LuTaSe4 in C2/c, #15 by N12 -> heat of formation -0.93 eV per atom
ZnTeO4 in P2/c, #13, same cell size and shape as ZnWO4 by PET-OMAD-S (machine-learned potential) -> lowest q = 0 optical phonon frequency ν_opt (minus sign if imaginary) 132.2 cm⁻¹
germanium disulfide (GeS2) in I-42d, #122 by r2SCAN meta-GGA -> atomic volume 24.2 Å³/atom; vs measured: volume 22.88 Å³/atom (diffraction)
TiTaZn4 in P4/mmm, on the lattice of TiVZn4 by r2SCAN meta-GGA -> ρ_ph(300 K) in the ab plane 8.113 uOhm cm, c-axis resistivity due to electron-phonon scattering at 300 K 20.94 uOhm cm, total EPC strength λ 0.275, electron mean free path (EMFP) at 300 K 12.79 nm
HgMg3TeSe3 in Amm2, #38 by DFT-LDA -> hole effective mass m_h* harmonically averaged over directions 0.231 mₑ, polycrystalline shear modulus in the Voigt-Reuss-Hill approximation 14.60 GPa, E_VRH 39.76 GPa, max. Γ phonon freq. (computed cell) 307.5 cm⁻¹, alloy formation enthalpy from the Amm2 parent compounds HgMg3Te4 and HgMg3Se4 -2.807 meV/atom, Poisson's ratio ν_H in the Hill approximation 0.361
Ta3Ti3N4 in P4mm, #99, same cell size and shape as Ta3W3N4 by DFT (PBEsol) -> N(E) within ~0.2 eV of E_F 0.472 states/eV per atom
Ta2Ir in I4/mmm, #139 by HSE06 hybrid DFT -> theoretical bandgap energy 0.00 eV
Tl2HSBr in P2_1/m, #11, [100] axis strained uniaxially by -1% by HSE06 hybrid DFT -> theoretical bandgap energy 2.43 eV